First-principles data

compound  symmetry  system  expt.  functional  result
In3AlNP3  Cm, No. 8  -  -  HSE  calculated smallest direct gap 0.188 eV
Sn3Ge2Si  Imm2, No. 44  -  -  GGA-PBEsol  bulk modulus 55 GPa
TaNi3  Pm-3n, No. 223  -  TaNi3 (Pmmn): volume 12.22 Å³/atom (diffraction)  GGA-PBEsol  volume 12.1 Å³/atom
NbS  P-6m2  -  -  HSE  energy of formation -1.06 eV/atom
YAuAl2  Cmcm, No. 63  -  -  SevenNet-l3i5 (machine-learned potential)  bulk modulus 95 GPa
CaMg2S3  Immm  -  -  SCAN+rVV10  energy of formation -1.96 eV/atom
BePb4SSe4  R3m, No. 160  -  -  HSE  energy of formation -0.44 eV/atom
AuCu5  P-62m, No. 189  in the AuZn5 lattice  -  r²SCAN  calculated band gap 0.00 eV
NaLiSnF6  P312, No. 149  in the NaLiTiF6 lattice  -  GW (G₀W₀@r²SCAN)  calculated band gap 10.04 eV
Ni2AuSi  P4/mmm, No. 123  in the Ni2AuGa lattice  -  GGA-PBEsol  mean Fermi velocity 3.065 10⁵ m/s; Drude plasma energy (mean over directions) 4.436 eV; Drude plasma energy (in the basal plane) 4.636 eV; resistivity times mean free path, ρλ (mean over directions) 9.140 10⁻¹⁶ Ω m²
KNa2SbO4  I-42m, No. 121  -  -  GGA-PBEsol  lowest optical phonon at the zone centre (negative if imaginary) 103.3 cm⁻¹; mean electronic relative permittivity 2.881; mean lattice thermal conductivity at 300 K 2.146 W/(m K); lattice thermal conductivity across the c axis at 300 K 2.480 W/(m K); lattice thermal conductivity along the c axis at 300 K 1.478 W/(m K); mean lattice thermal conductivity at 300 K with a single isotope of each element 2.147 W/(m K)
Mo2GaC  R-3m  on the lattice of Cr2GaC  -  HSE  lowest optical phonon at the zone centre (negative if imaginary) 119.8 cm⁻¹